Simulation summary

- yttrium titanium aluminum oxide (YTiAl₂O₆) (I-42m, tetragonal), on the lattice of YLuAl2O6: r²SCAN net magnetization 0.1 μB per atom
- Zn4Se3S (Pm-3m): PBEsol calculated energy band gap 0.0 eV
- Pb2Cd3ZnSe6 (P4/mmm), at 2 GPa: PET-OMAD-S (machine-learned potential) volume per atom 23 A^3/atom
- barium strontium titanium oxide (BaSrTi₂O₆) (I4mm, tetragonal): PBE volume per atom 13 A^3/atom
- Cu2NiO4 (Imma), -1.5% biaxial strain in the (001) plane: MACE-MPA-0 (machine-learned potential) (remark: doubtful: it relaxed to a cell whose proportions differ from the given one's by over 8%) volume per atom 10 A^3/atom
- Hf₄Sn₂SiGeO₁₆ (P-4m2, tetragonal): PBEsol calculated energy band gap 3.2 eV
- sodium scandium bismuth phosphide (NaScBi₂P₂) (Pm, monoclinic): PBE (remark: doubtful) N(EF) 0.505 states/eV per atom
- In6TeS5, sheet, -1.5% uniaxial strain along a shortest lattice vector: PBE (remark: doubtful) valence band maximum below the vacuum level 6.3 eV
- MgCdHg₃ZnTe₆ (P1, triclinic), +3.6% uniaxial strain along [010], other dimensions held: LDA strain-induced change in total energy 8.254 meV per atom, tension-positive uniaxial stress 2.271 GPa
- Ir: LDA C44 295.2 GPa, isotropic Poisson ratio (VRH) 0.249, vL (polycrystal) 5.591 km/s, aggregate shear-wave velocity VS 3.231 km/s, θD from elastic constants 445.3 K [experiment: C44 270 GPa (0 K), Poisson's ratio 0.26 (fcc, 298 K, annealed), longitudinal speed of sound 5.416 km/s (cubic, 0 K), transverse speed of sound 3.14 km/s (cubic, 0 K), Debye temperature 425 K (A1)]
- Ge₂N₂O (Cmc2₁, orthorhombic), -3.6% biaxial strain in the (100) plane: PBE+rVV10L calculated minimum direct band gap 2.833 eV
- TiO2 (P3121): r2SCAN+D3(BJ)-ATM calculated energy band gap 4.0 eV [experiment: TiO2 (TiO2(B)): band gap 3.0 eV (n-type)]
- NbWSe₂Te₂ (P3m1, trigonal): PBE+D3(BJ) density of electronic states g(E) within roughly 0.2 eV on either side of the Fermi level 0.570 states/eV per atom
- RuCoSi2 (P21), +3.6% shear strain between [010] and [100]: PBEsol mean nearest-neighbour distance 2.321 Å, shortest Co–neighbor distance in the first coordination shell 2.294 Å, maximum distance from Co to its first-shell neighbors 2.875 Å
- nickel tin lead sulfide (Ni₃SnPbS₂) (R-3m, rhombohedral), +2% biaxial strain in the (0001) plane: PBE density of electronic states g(E) within roughly 0.2 eV on either side of the Fermi level 0.508 states/eV per atom, strain-induced change in total energy 3.879 meV per atom, half-trace of the in-plane stress tensor (compression negative) 1.768 GPa
- ScVMnOs intermetallic (F-43m, cubic): PBE (remark: doubtful) heat of formation -0.2 eV/atom
- Hf3Pt (P63/mmc), at 5 GPa: PBEsol volume per atom 19 A^3/atom
- lithium carbide (LiC) (Immm, orthorhombic), -2.4% biaxial strain in the (001) plane: CHGNet 0.3.0+D3(BJ) (machine-learned potential) strain-induced change in total energy 4.144 meV per atom, half-trace of the in-plane stress tensor (compression negative) -2.139 GPa
- hafnium tungsten molybdenum nitride (HfWMo₂N₄) (P2/m, monoclinic): LAK density of electronic states g(E) within roughly 0.2 eV on either side of the Fermi level 0.430 states/eV per atom
- lanthanum yttrium aluminum oxide (La₂YAl₃O₉) (Cmmm, orthorhombic), -0.8% biaxial strain in the (001) plane: MACE-MPA-0 (machine-learned potential) strain-induced change in total energy 1.641 meV per atom, half-trace of the in-plane stress tensor (compression negative) -3.071 GPa
- SnGe₂SiO₈ (C2/m, monoclinic), +3% biaxial strain in the (001) plane, other dimensions held: PBE0@PBE calculated energy band gap 4.0 eV
- In₃GaN₃As (Pm, monoclinic), -3.6% uniaxial strain along [100]: PBEsol density of electronic states g(E) within roughly 0.2 eV on either side of the Fermi level 0.111 states/eV per atom, strain-induced change in total energy 12.03 meV per atom, tension-positive uniaxial stress -6.024 GPa
- Ta₃NbCN₃ (Cm, monoclinic), at 12 GPa: r²SCAN volume per atom 13 A^3/atom
- Cs3As5O9 (P31m): BLYP calculated energy band gap 3.2 eV